Calculated properties

[r2SCAN+rVV10] α-tungsten disilicide: V/N = 13.3 Å³ per atom [experiment: volume 13.48 Å³/atom (diffraction)]
[r2SCAN] MgBeSe2 (I-42d): V/N = 21.3 Å³ per atom